TaMoS2Se2 (P3m1) by vdW-DF-C09 (remark: doubtful) => N(E) within ~0.4 eV of EF 0.356 states/eV per atom
Mo5As4 (I4/m) by DFT-PBE => a-axis length 9.679 Å, c-axis lattice parameter 3.293 Å, density 8.390 g/cc, mean nearest-neighbor separation 2.542 Å, minimum distance between any two atoms 2.509 Å [expt.: a = 9.601, c = 3.278 Å (Ti5Te4 type)]
VSe2 (P-3m1), sheet, 1 layer by DFT (LDA) (remark: not the ground state) => N(E) within ~0.2 eV of EF 0.844 states/eV per atom, largest local magnetic moment (spin contribution) 0.088 μ_B, spin polarization near the Fermi level -9.74 %
ordered In0.5Al0.5P0.25As0.75 (#160), neutral vacant As site (next to 1 Al and 3 In), relative to the pure elements, supercell of 32 atoms by DFT (LDA) (remark: doubtful) => formation energy E_f 2.40 eV
Al5PAs4 (R3m), Ge substituting for P, 1 in 4 by WC (remark: doubtful: it includes the strain energy of another functional's geometry) => substitutional energy 2.13 eV
Ni2RuSi6 (#71) by PET-MAD-S 1.6 (machine-learned potential) => volume per atom 13.6 Å³/atom
PtCoO2 (R-3m) by PET-OMat-S (machine-learned potential) => volume per atom 10.5 Å³/atom
alpha-PbO2-type SnO2 (Pbcn) by MACE-MPA-0 (machine-learned potential) => volume per atom 12.3 Å³/atom [expt.: SnO2 (P42/mnm): volume = 11.91 Å³/atom (diffraction)]
AgCu, (001) film, about 9 Å thick by optB86b-vdW => calculated bandgap energy 0.00 eV
AlIn2P2Sb(100) slab (#44), t_film = 10.5 Å by HSE06@PBE => calculated bandgap energy 1.28 eV
TiGe2O6 (C2), (001) surface, 5.8 Å film by revPBE => conduction band minimum below the vacuum level 4.62 eV
NbHfN2 (#187) by DFT-PBEsol => volume per atom 10.9 Å³/atom
NiLaSi (#109), Zn atom occupying a Ni lattice site, at a (001) biaxial strain of -1.5% (ordered structure's axes), site fraction 1/10 by MACE-MPA-0 (machine-learned potential) => substitutional energy 0.27 eV
HfZr2N3 (P21/m), neutral Zr-on-Hf antisite, 24-atom cell by DFT-PBEsol => N(E) within ~0.4 eV of EF 0.315 states/eV per atom
ScInO3 (R-3), neutral In vacancy, 40-atom cell by revTPSS => net spin magnetisation per cell 3 μ_B, largest local magnetic moment (spin contribution) 0.540 μ_B
VCl3 (#148), nanosheet, 2-layer by PBE+D3(BJ) => work function φ 5.87 eV
Sr3AlN3 (P63/m), (0001) surface, 13.3 Å film by DFT-PBEsol => calculated bandgap energy 0.57 eV
TiPS3 (R-3), sheet, 1 layer by DFT-r2SCAN => work function φ 4.12 eV
NiRuSi2 (#123), Ir atom occupying a Ru lattice site, 1 out of 8 by revPBE => N(E) within ~0.4 eV of EF 0.376 states/eV per atom
HfGeO4(100) slab (#65), t_film = 12.9 Å by HSE06@PBE => conduction band minimum below the vacuum level 6.20 eV
AlGaNP(010) slab (#8), t_film = 3.5 Å by PBE+D3 => ionisation energy 5.79 eV
BiCdS2Br(100) slab (#12), t_film = 13.3 Å by DFT-r2SCAN => conduction band minimum below the vacuum level 4.20 eV
WMoN (I41md), (110) surface, 6.0 Å film by WC => work function φ 4.28 eV
ordered Cd0.5Zn0.5Se(11-20) slab (#160), t_film = 4.1 Å by WC => ionisation energy 5.82 eV
WHfC(11-20) slab (#156), t_film = 6.2 Å by DFT-PBEsol => surface energy γ 3.27 J/m^2
CoPtSi4 (R-3m) by DFT-PBE => a-axis length 3.910 Å, c-axis lattice parameter 19.73 Å
Sc4COCl4, neutral vacant Cl site (site 1 of 2) in a sheet, calculated in a cell of 20 atoms by DFT-PBEsol => N(E) within ~0.4 eV of EF 0.373 states/eV per atom
AsP, (11-20)-cut slab, ≈9-Å-thick layer by DFT-PBEsol => conduction band minimum below the vacuum level 4.84 eV
Ti2VHfSi8 (#8) by DFT-PBE => N(E) within ~0.4 eV of EF 0.385 states/eV per atom
WV4TaC6 (#174) by PET-OMat-S (machine-learned potential) => E_f -0.21 eV atom⁻¹
Ni20Mg3B6 (#225), Pt atom occupying a Ni lattice site (14-fold site), 1 out of 20 by DFT (LDA) (remark: doubtful: it includes the strain energy of another functional's geometry) => substitutional energy -0.11 eV
high-temperature BaSiO3 by MACE-MPA-0 (machine-learned potential) => volume per atom 16.8 Å³/atom